Calculated properties

Within GGA-PBEsol, cubic HgLu2S4 (Fd-3m, No. 227) is found to have a Poisson's ratio νH in the Hill approximation of 0.355, a polycrystalline longitudinal sound velocity of 3.897 km/s, a polycrystalline transverse sound velocity of 1.846 km/s and a Debye temperature ΘD from the average sound velocity of 215.5 K. Within GGA-PBE, fluorite hafnium oxide is found to have a Poisson's ratio νH in the Hill approximation of 0.305, a polycrystalline longitudinal sound velocity of 6.132 km/s, a polycrystalline transverse sound velocity of 3.248 km/s and a Debye temperature ΘD from the average sound velocity of 487.9 K. When HfO2 (P21/c) is measured, the Debye temperature is 484 K (polycrystal, from elastic constants, from sonic-resonance elastic moduli). When HfO2 (phase not stated) is measured, the Poisson's ratio is 0.25 (bulk value).